monoclinic HfO2 (space group P21/c) by DFT-PBEsol (remark: doubtful) -> nearest-neighbor distance averaged over all atoms 2.065 Å, minimum pair distance r_min around Hf sites 2.033 Å
FeCoSi4 (space group R-3m), +1.2% biaxial strain in the (0001) plane by DFT-PBE -> N(E) within ~0.2 eV of EF 0.602 states/eV per atom, mean in-plane stress σ∥ (positive = tensile) 3.167 GPa
RuCoNi2Si8 (space group P4mm) by DFT (LDA) (remark: doubtful: it includes the strain energy of another functional's geometry) -> E_f -0.48 eV/atom
LiBiO3 (space group R-3c) by DFT-PBEsol -> volume 12.5 A^3/atom
B2 AuZn (space group Pm-3m), +2% biaxial strain in the (001) plane by DFT-PBE -> ρ_calc 13.39 g/cm^3, nearest-neighbor distance averaged over all atoms 2.766 Å, shortest Zn nearest-neighbour distance 2.766 Å, d_max from Zn to its first coordination shell 2.766 Å, strain along the (001) plane normal -3.612 %
GdSn3 (space group P4/mmm) by DFT-r2SCAN -> volume 26.0 A^3/atom [observed: GdSn3 (Pm-3m): volume = 25.46 Å³/atom (diffraction)]
ScMnCo (space group Imma) by DFT (LDA) (remark: not the ground state) -> magnetization M 0.29 μB per atom
AgIn (space group P-6m2), +2% uniaxial strain along [11-20] by MS2 -> N(E) within ~0.2 eV of EF 0.278 states/eV per atom
ordered CdS0.75Te0.25 (space group P3m1) by DFT-PBEsol -> Voigt–Reuss–Hill shear modulus 15.27 GPa, polycrystalline Young's modulus (Hill) 41.88 GPa, elastic tensor component C11 76.40 GPa, elastic tensor component C12 46.58 GPa, elastic tensor component C13 39.28 GPa, elastic tensor component C33 86.21 GPa
zinc-blende GaP (space group F-43m), +2.4% biaxial strain in the (001) plane by PBE+D3 -> calculated minimum direct energy gap 1.245 eV [observed: unstrained GaP (zincblende, F-43m): smallest direct gap = 2.78 eV (300 K, at zone centre)]
ordered AlTe0.5S0.5 (space group Fmmm), at 1 GPa by DFT-PBEsol -> N(E) within ~0.2 eV of EF 0.123 states/eV per atom
B1 SiC by DFT-PBE -> E_f 0.47 eV/atom [observed: SiC (phase not stated): formation enthalpy = -15 kcal/mol (298 K)]